First-principles data

r²SCANh gives Ga2AlCu3O6 (space group C2/m) (remark: doubtful: it includes the strain energy of another functional's geometry) an energy of mixing from CuGaO2 and CuAlO2 in the R-3m structure of 5.191 meV/atom.
GGA-PBEsol predicts that tetragonal SiS2 (space group I-42d) (-4.5% biaxial strain in the (001) plane) has a shear modulus (Hill average) of 21.77 GPa, a Young's modulus (Hill average) of 52.96 GPa, an elastic constant C11 of 56.98 GPa, an elastic constant C12 of 0.24 GPa and an elastic constant C13 of 33.94 GPa.
r²SCAN+D3(BJ) predicts that sphalerite-type cadmium(II) telluride (+2.4% uniaxial strain along [110]) has a volume of 34.9 Å³/atom. As measured, unstrained CdTe (F-43m) has a volume of 34.01 Å³/atom (diffraction).
GGA-PBEsol predicts that Ag7Li (space group Fm-3m) has a lowest optical phonon at the zone centre (negative if imaginary) of 66.10 cm⁻¹, an electron-phonon coupling constant λ of 0.151 and an electrons' mean free path at 300 K of 34.30 nm.
PBE+D3 gives ordered AlP0.5Sb0.5 (space group P-4m2) (remark: doubtful) an electron effective mass of 0.21 m_e.
WC predicts that BaLiAs (space group P-6m2) (at 1 GPa) has a hole mass (harmonic mean over directions) of 0.125 m_e.
r2SCAN meta-GGA gives AuGa2 (space group Fm-3m) (at 10 GPa) a resistivity at 300 K of 11.3 μΩ cm. In the lab, AuGa2 (Fm-3m) at ambient pressure shows a resistivity of 12.9 μΩ cm (293 K, quoted from Jan and Pearson).
r2SCAN meta-GGA gives ceria (ceric oxide) (space group Fm-3m) (-1.5% biaxial strain in the (001) plane) a density of 7.272 g/cm³, a mean distance to the nearest neighbour of 2.337 Å, a shortest distance from O to its first shell of neighbours of 2.337 Å, a longest distance from O to its first shell of neighbours of 2.337 Å and a strain normal to the (001) plane of 0.915 %. In the lab, unstrained CeO2 (Fm-3m) shows a density of 7.3 g/cm³ (approximate).